1. LiO3Sc2 in #12: r²SCAN net moment 0.0 μB per atom
2. CuMg2O3 in #71: r²SCAN+U net moment 0.0 μB per atom
3. FeGa10La2 in #139: r²SCAN volume 19 Å³ per atom
4. Al2GeTe in I-42d, gap: HSE06, wavelength: 589, thickness: 500: r²SCAN theoretical Kane energy of the transition across the least direct gap 0.01 eV
5. BBaF3O in #14: r²SCAN volume 13 Å³ per atom [lab value: volume 12.93 Å³/atom (296 K, diffraction)]
6. Li4P2Sr(0001) slab in #166: r²SCAN ionization potential 3.4 eV
7. Mo3Ta2 in #139: r²SCAN shear modulus 100 GPa, Young's modulus 264 GPa
8. As2CdGeK in #2: r²SCAN+rVV10 volume 26 Å³ per atom [lab value: volume 26.13 Å³/atom (173 K, diffraction)]